Computed values

O8PbSi2Sn (space group Imm2), at p = 5 GPa
functional: PBEsol
volume: 10.2 Å³ per atom

FePrS3 (space group Pm-3m)
functional: PET-OMat-S (machine-learned potential)
volume: 18.9 Å³ per atom

rutile GeO2 (space group P42/mnm), at p = 12 GPa
functional: TPSS
volume: 9.3 Å³ per atom
measured: GeO2 (P42/mnm) at ambient pressure: volume = 9.21 Å³/atom (diffraction)

AuAgCd6 (space group R-3m)
functional: PBE
volume: 20.8 Å³ per atom

CN5Zr6 (space group P2/m), uniaxially strained by +1.2% along [100]
functional: PET-OMat-S (machine-learned potential)
volume: 12.4 Å³ per atom

C3N5Zr8 (space group C2/m), C2/m-type order, 46% pairs of dissimilar atoms
functional: r2SCAN+rVV10
volume: 12.4 Å³ per atom

ordered Na0.5Li0.5Ta0.5Nb0.5O3 (space group R3)
functional: PET-OMAD-S (machine-learned potential)
volume: 11.3 Å³ per atom

rutile-type O2Si
functional: BKS (force field)
volume: 7.6 Å³ per atom
measured: volume = 7.75 Å³/atom (diffraction)

BN (space group Fmm2), uniaxially strained by +1.2% along [100]
functional: rVV10
volume: 9.2 Å³ per atom
measured: unstrained BN (F-43m): volume = 5.91 Å³/atom (diffraction)

Al3O6Sc (space group Cm)
functional: PBE
volume: 9.9 Å³ per atom

Au2HgPb (space group P-6m2), at p = 0.5 GPa
functional: LDA
volume: 22.7 Å³ per atom

Bi2FeLaO6 (space group R3)
functional: PBEsol
volume: 14.7 Å³ per atom

W4SeS7 (space group Cm)
functional: PBE+D3(BJ)
volume: 17.7 Å³ per atom

ordered Sn0.5Ge0.25Si0.25 (space group P3m1), (0001) plane strained biaxially by -0.75%
functional: PBE
volume: 28.5 Å³ per atom

Sn3SiGe4 (space group P3m1)
functional: GFN1-xTB (tight binding)
volume: 27.0 Å³ per atom

ordered Si2.5Ge0.5P4 (space group Pm), (010) plane strained biaxially by +1.5%
functional: SevenNet-0 (machine-learned potential)
volume: 21.7 Å³ per atom

SnPtS2Se2 (space group P3m1), +1.2% uniaxial strain along [1-100]
functional: r2SCAN+D3(BJ)
volume: 22.7 Å³ per atom

Ag4CaGe4La (space group C2/m)
functional: PBE
volume: 21.2 Å³ per atom

YLuTa2O8 (space group P2), +3% biaxial strain in the (001) plane
functional: PBEsol
volume: 12.3 Å³ per atom

HgMo4Pb (space group C2/m), at p = 3 GPa
functional: PBEsol
volume: 17.0 Å³ per atom

Ge3Pd3TaTi2 (space group Amm2)
functional: PBE
volume: 15.9 Å³ per atom

CoIr2RuSi4 (space group Pm), at p = 6 GPa
functional: r²SCAN
volume: 12.9 Å³ per atom

Bi2O8SbV (space group I-4)
functional: PBEsol
volume: 13.1 Å³ per atom

AuNaO2 (space group C2/m)
functional: r²SCAN
volume: 13.3 Å³ per atom

O2PbTeTi (space group I4mm)
functional: PBEsol
volume: 17.3 Å³ per atom

Mn3ZnN (space group Pm-3m)
functional: PBE
remark: not the ground state
volume: 10.8 Å³ per atom
measured: volume = 11.88 Å³/atom (diffraction)

CdMgTe3Zn (space group P3m1), (0001) plane strained biaxially by +1%
functional: PBE
volume: 33.8 Å³ per atom

B2 TiCo (space group Pm-3m)
functional: LDA
remark: doubtful
volume: 12.2 Å³ per atom

Y3SiN4Br (space group P-43m)
functional: PET-MAD-S 1.6 (machine-learned potential)
volume: 16.1 Å³ per atom

MoN2Zr (space group P-6m2)
functional: PBEsol
volume: 10.7 Å³ per atom

BaHf2O6Pb (space group Amm2)
functional: vdW-DF-cx
volume: 14.3 Å³ per atom

Ag4In6Rb (space group P-6m2)
functional: r²SCAN
volume: 24.3 Å³ per atom